## Zn2SnO4 (Imma, No. 74)
r2SCAN results
remark: doubtful
direction-averaged optical dielectric constant: 4.798
directionally averaged long-wavelength refractive index: 2.191
lab value: Zn2SnO4 (Fd-3m): electronic permittivity = 4.06 (film, optical reflectance), refractive index = 2